Calculated properties

Calculations on HgCaSe<sub>2</sub> (R-3m) with DFT-HSE06 yield a calculated band gap of 1.3 eV.

With DFT-r2SCAN, we obtain for Al<sub>3</sub>InP<sub>2</sub>As<sub>2</sub> (P-4m2) ([110] axis strained uniaxially by -1%) a calculated band gap of 1.6 eV.

In experiments on Fe3Se4 (C2/m) at ambient pressure, the band gap is 0 eV (metallic, no gap). Calculations on Fe<sub>3</sub>Se<sub>4</sub> (Fd-3m) (at 5 gigapascals) with DFT-HSE06 (remark: doubtful: the cell isn't fully relaxed) yield a calculated band gap of 0.0 eV.

With DFT-HSE06, we obtain for GaInSTe (Pm) (+2% biaxial strain in (001), no Poisson relaxation) a calculated band gap of 1.6 eV.

Calculations on Al<sub>7</sub>Ag (Cmmm) with SG4 yield a calculated band gap of 0.0 eV.

With r2SCAN+SOC, we obtain for B2 InRh a calculated band gap of 0.0 eV.

With PBEsol+DMFT, we obtain for TiSiC<sub>2</sub> (P-4m2) ([001] axis strained uniaxially by -1%) a calculated band gap of 0.3 eV.

When PtS2 (P-3m1) is measured, the band gap is 0.95 eV. With MN12-SX, we obtain for 1T-PtS<sub>2</sub> a calculated band gap of 1.4 eV.

Calculations on CaZrN2 (R-3m) (at 8 GPa) with M06-SX yield a calculated band gap of 1.6 eV.

Calculations on V<sub>2</sub>Zr<sub>2</sub>CN<sub>3</sub> (Pm) with HISS yield a calculated band gap of 0.0 eV.

Calculations on Tl<sub>3</sub>PS<sub>3</sub> (R3m) with DFT (LDA) yield a calculated band gap of 0.4 eV.

With DSH, we obtain for Sc3InN4 (Cmmm) (+4.5% biaxial strain in the (001) plane) a calculated band gap of 1.8 eV.

With PBEsol0, we obtain for Al<sub>5</sub>N<sub>2</sub>As<sub>3</sub> (I-4m2) (using the Ga<sub>5</sub>N<sub>2</sub>As<sub>3</sub> cell parameters) a calculated band gap of 2.4 eV.

As measured, unstrained TiO2 (anatase, I41/amd) has a band gap of 3.26 eV. With TPSS, we obtain for anatase (TiO<sub>2</sub>) ([110] axis strained uniaxially by +0.5%) a calculated band gap of 2.2 eV.

With HSE12s, we obtain for Pd<sub>2</sub>V<sub>3</sub> (I4/mmm) a calculated band gap of 0.0 eV.

With DD-PBE0, we obtain for RbCsH<sub>2</sub>S<sub>2</sub> (Pm) a calculated band gap of 5.8 eV.

Calculations on CsI<sub>2</sub> (C2/m) with DFT-HSE06 yield a calculated band gap of 2.2 eV.

With r2SCAN+rVV10, we obtain for InPtSi (F-43m) a calculated band gap of 0.0 eV.

With SCAN0, we obtain for InLaTe<sub>2</sub> (R3m) a calculated band gap of 1.7 eV.

With WC, we obtain for Rh<sub>2</sub>TaMg (Fm-3m) a calculated band gap of 0.0 eV.

With SCAN, we obtain for Ta3Mo2 (R-3m) a calculated band gap of 0.0 eV.

When unstrained BeSe (adamantine, F-43m) is measured, the band gap is 4.3 eV (300 K). Calculations on BeSe (P4/nmm) (-1% uniaxial strain along [100]) with DFT (LDA) yield a calculated band gap of 2.3 eV.

With PBEsol+DMFT, we obtain for W<sub>6</sub>MoTa (Cmmm) a calculated band gap of 0.0 eV.

In the lab, CrSe2 (1H (trigonal prismatic) monolayer, P63/mmc) shows a band gap of 0.75 eV (monolayer, film, nanostructure, scanning tunneling spectroscopy). Calculations on CrSe<sub>2</sub> (Cmcm) with r2SCAN+rVV10 (remark: doubtful: a missing or small moment may come from starting with too little spin, or none) yield a calculated band gap of 0.6 eV.